Computed values

compound; symmetry; system; experimental value; method; mean atomic volume [Å^3/atom]
Sb2Sr2MgFe2O8; I4/mmm; -; -; PBE+D3(BJ); 13.4
InGaP2; P3m1; -; -; PBEsol; 22.7
cadmium(II) sulfide; P3m1, #156; +1.5% biaxial strain in the (0001) plane; unstrained CdS (F-43m): volume = 24.81 Å³/atom (diffraction); PET-OMat-S (machine-learned potential); 26.6
Ge4SSeTe2; Pm, #6; -1% biaxial strain in the (010) plane; -; PET-MAD-S 1.6 (machine-learned potential); 25.5
KYS2; R-3m, #166; -; volume = 25.54 Å³/atom (293 K, diffraction); PBEsol; 25.0
Ti4CN3; C2/m; +1.5% biaxial strain in the (001) plane; -; PBEsol; 9.7
Co2AlO4; Fd-3m, #227; -; -; PBE; 10.0
MnFe2Pt4Ni5; Pmm2, #25; +2% biaxial strain in the (100) plane; -; LDA; 12.2